Simulation summary

The (111) surface of PtSi (Pnma) (outer planes as cut: Si/Pt/Si/Si at depths of 0.0/0.3/0.4/0.5 Å, axes: 5.7 × 3.6 × 6.0 Å) was studied in RPBE//rev-vdW-DF2 (remark: not checked against measurements), where its E_vac − EF equals 4.7 eV. Measurements on PtSi (Pnma) find a work function of 5.4 eV (approximate mid-value of reported values).
Within DFT-r2SCAN, the (210) surface of TiN (Fm-3m) (16.1 Å slab, relaxed in the 1×1 cell, cut between atomic planes 0.95 Å apart, with Ti and N outermost on both sides) (remark: r2SCAN probably overstates the clean faces' magnetism) is found to have an E_vac − EF of 2.8 eV. Experiment gives TiN (Fm-3m) a work function of 3.74 eV.
Within RPBE on rescaled PBEsol geometries, the (221) surface of NiSi2 (fluorite structure, unreconstructed, terrace ending in a whole Si-Ni-Si layer, vicinal to (111), lowest-energy edge termination in PBEsol at midway chemical potentials, whose least coordinated atom is Ni with 6 neighbours, stoichiometric) (remark: not checked against measurements) is found to have an E_vac − EF of 4.6 eV.
the (110) facet of Ag was studied in r2SCAN+rVV10, where its E_vac − EF equals 4.2 eV.
the pseudomorphic Rh_2ML/Cu(111) surface was studied in r2SCAN+rVV10 (remark: the slab's magnetism may be an artefact; the added element's arrangement is assumed), where its E_vac − EF equals 5.3 eV.
The (3 -1 1) surface plane of NiAl (Pm-3m) (unreconstructed, vicinal to Al-ended (100), third lowest-energy edge termination in PBEsol at midway chemical potentials, whose least coordinated atom is Al with 4 neighbours, with 1 more Al atom per period than the crystal and its terraces would have) was studied in r2SCAN+rVV10 on rescaled PBEsol geometries (remark: not checked against measurements; run without spin, though a magnetic state lies lower), where its E_vac − EF equals 4.5 eV.
the (10-10) facet of Ru was studied in DFT-PBEsol, where its E_vac − EF equals 4.9 eV.
RhSi(101) (Pnma) (outer planes as cut: Si/Rh2/Rh2/Si at depths of 0.0/0.2/1.9/2.2 Å, axes: 5.6 × 3.1 × 6.4 Å) was studied in RPBE//rev-vdW-DF2 (remark: not checked against measurements), where its E_vac − EF equals 4.3 eV.
HfSi(110) (Pnma) (outer planes as cut: Hf/Hf/Si/Si at depths of 0.0/0.5/0.9/1.2 Å, axes: 6.9 × 3.8 × 5.2 Å) was studied in rev-vdW-DF2 (remark: not checked against measurements), where its E_vac − EF equals 3.5 eV.
CoSi(310) (P2₁3) (outer planes as cut: Si/Co/Co/Si at depths of 0.0/0.1/0.2/0.3 Å) was studied in r2SCAN+rVV10//rev-vdW-DF2 (remark: not checked against measurements), where its E_vac − EF equals 4.7 eV. Experimentally, CoSi (P213) has a work function of 4.87 eV (polycrystal).
Ir(221) (Fm-3m) (miscut from (111), without reconstruction) was studied in r2SCAN+rVV10 on rescaled PBEsol geometries (remark: not checked against measurements), where its E_vac − EF equals 5.3 eV. Experiment gives Ir (fcc, Fm-3m) a work function of 5.27 eV.
Within DFT-r2SCAN, Rh(110) (Fm-3m) (slab thickness 16.1 Å, relaxed 1×1 surface cell, interlayer spacing at the cut 1.34 Å) (remark: r2SCAN probably overstates the clean faces' magnetism) is found to have an E_vac − EF of 4.5 eV. When the (110) surface of Rh (Fm-3m) is measured, the work function is 4.8 eV ((110) face).
Within DFT-PBEsol, the (2 1 -3) surface plane of MoSi₂ (C11b structure, unreconstructed, vicinal to (110)) (remark: not checked against measurements) is found to have an E_vac − EF of 4.2 eV.
Within LDA on rescaled PBEsol geometries, the (221) surface of CoSi2 (fluorite structure, unreconstructed, terrace ending in a whole Si-Co-Si layer, vicinal to (111), third lowest-energy edge termination in PBEsol at midway chemical potentials, whose least coordinated atom is Co with 4 neighbours, with 1 fewer Si atom per period than the crystal and its terraces would have) (remark: not checked against measurements) is found to have an E_vac − EF of 4.9 eV.
Within r2SCAN+rVV10 on rescaled PBEsol geometries, Al₃Sc(243) (L12 structure, unreconstructed, vicinal to (111), lowest-energy edge termination in PBEsol at midway chemical potentials, whose least coordinated atom is Sc with 6 neighbours, with 0.33 more Sc atoms per period than the crystal and its terraces would have) (remark: not checked against measurements) is found to have an E_vac − EF of 3.8 eV.
Mo(322) (Im-3m) (miscut from (211), without reconstruction) was studied in LDA on rescaled PBEsol geometries (remark: not checked against measurements), where its E_vac − EF equals 4.3 eV. In the lab, Mo (bcc, Im-3m) shows a work function of 4.24 eV.
IrSi(110) (Pnma) (outer planes as cut: Si/Ir2/Si/Si at depths of 0.0/0.5/1.0/1.4 Å, axes: 5.6 × 3.3 × 6.3 Å) was studied in optB88-vdW//rev-vdW-DF2 (remark: not checked against measurements), where its E_vac − EF equals 5.1 eV. Measurements on IrSi (Pnma) find a work function of 5.08 eV (photoemission in UHV).
ZrAl₃(101) (I4/mmm) (outer planes as cut: Zr/Al/Zr/Al at depths of 0.0/0.5/0.9/1.4 Å, axes: 4.0 × 4.0 × 17.3 Å) was studied in r2SCAN+rVV10//rev-vdW-DF2 (remark: not checked against measurements), where its E_vac − EF equals 3.4 eV. As measured, ZrAl3 (phase not stated) has a work function of 3.31 eV (1400 K, approximate).
Ni₂Si(001) (Pnma) (outer planes as cut: Ni/Si/Ni/Ni at depths of 0.0/0.4/1.0/1.7 Å, axes: 5.0 × 3.7 × 7.0 Å) was studied in r2SCAN+rVV10//rev-vdW-DF2 (remark: not checked against measurements), where its E_vac − EF equals 4.6 eV. Experimentally, Ni2Si (Pnma) has a work function of 4.9 eV.
Within DFT-PBEsol, the (111) facet of Pt is found to have an E_vac − EF of 5.8 eV.
TaSi₂(10-11) (P6₄22) (outer planes as cut: Si/Si/Si/TaSi at depths of 0.0/0.1/0.7/1.2 Å) was studied in r2SCAN+rVV10//rev-vdW-DF2 (remark: not checked against measurements), where its E_vac − EF equals 5.0 eV. In the lab, TaSi2 (P6222) shows a work function of 4.71 eV (298 K).
NiSi(110) (Pnma) (outer planes as cut: Si/Ni2/Si/Si at depths of 0.0/0.5/1.0/1.4 Å, axes: 5.2 × 3.4 × 5.6 Å) was studied in RPBE//rev-vdW-DF2 (remark: not checked against measurements), where its E_vac − EF equals 4.6 eV. In the lab, NiSi (Pnma) shows a work function of 4.82 eV.
The (100) surface of PtAl2 (Fm-3m) (outer planes as cut: Al2/Pt/Al2/Pt at depths of 0.0/1.5/3.0/4.4 Å) was studied in RPBE//rev-vdW-DF2 (remark: not checked against measurements), where its E_vac − EF equals 3.9 eV.
Within r2SCAN+rVV10//rev-vdW-DF2, Ti₅Si₃(10-10) (P6₃/mcm) (outer planes as cut: Ti2/Si2/Si2/Ti2 at depths of 0.0/0.4/1.8/2.1 Å) (remark: not checked against measurements) is found to have an E_vac − EF of 3.9 eV. In experiments on Ti5Si3 (P63/mcm), the work function is 3.71 eV.
(110) cleavage with Ge replacing Si atoms at the fracture plane in Si (Fd-3m) (Ge at the cleaved surface after relaxation, Ge areal density 1.19 nm⁻², i.e. 1 per 4 in-plane primitive cells, uncharged cell, interlayer spacing 1.92 Å at the cut) was studied in DFT-r2SCAN, where its E_vac − EF (of the face with Ge) equals 5.1 eV.
The (10-11) surface of Pd2Si (P-62m) (outer planes as cut: Pd/Si/PdSi/Si at depths of 0.0/0.2/0.7/1.2 Å) was studied in rev-vdW-DF2 (remark: not checked against measurements), where its E_vac − EF equals 4.8 eV. In experiments on Pd2Si (P-62m), the work function is 5.1 eV.
Within optB88-vdW//rev-vdW-DF2, Al₃Ti(103) (I4/mmm) (outer planes as cut: Al/Ti/Al/Al at depths of 0.0/0.6/1.1/1.7 Å, axes: 3.8 × 3.8 × 8.6 Å) (remark: not checked against measurements) is found to have an E_vac − EF of 4.3 eV.
Within RPBE//rev-vdW-DF2, TiSi(100) (Pnma) (outer planes as cut: Si/Ti/Ti/Si at depths of 0.0/0.9/1.8/2.7 Å, axes: 6.5 × 3.6 × 5.0 Å) (remark: not checked against measurements) is found to have an E_vac − EF of 4.6 eV.
WSi₂(100) (I4/mmm) (axes: 3.2 × 3.2 × 7.9 Å) was studied in rev-vdW-DF2 (remark: not checked against measurements), where its E_vac − EF equals 5.1 eV. Experimentally, WSi2 (I4/mmm) has a work function of 4.62 eV.
The (110) surface of RhAl (Pm-3m) was studied in optB88-vdW//rev-vdW-DF2 (remark: not checked against measurements), where its E_vac − EF equals 5.0 eV.
The (320) surface of RuAl (Pm-3m) (unreconstructed, vicinal to (110), second lowest-energy edge termination in PBEsol at midway chemical potentials, whose least coordinated atom is Ru with 8 neighbours, with 0.5 fewer Al atoms per period than the crystal and its terraces would have) was studied in DFT-PBEsol (remark: not checked against measurements), where its E_vac − EF equals 4.6 eV.
Within RPBE//rev-vdW-DF2, ZrSi₂(021) (Cmcm) (outer planes as cut: Zr/Zr/Si/Si at depths of 0.0/0.3/0.9/1.3 Å, axes: 3.7 × 14.8 × 3.7 Å) (remark: not checked against measurements) is found to have an E_vac − EF of 2.8 eV. Experimentally, ZrSi2 (Cmcm) has a work function of 3.9 eV.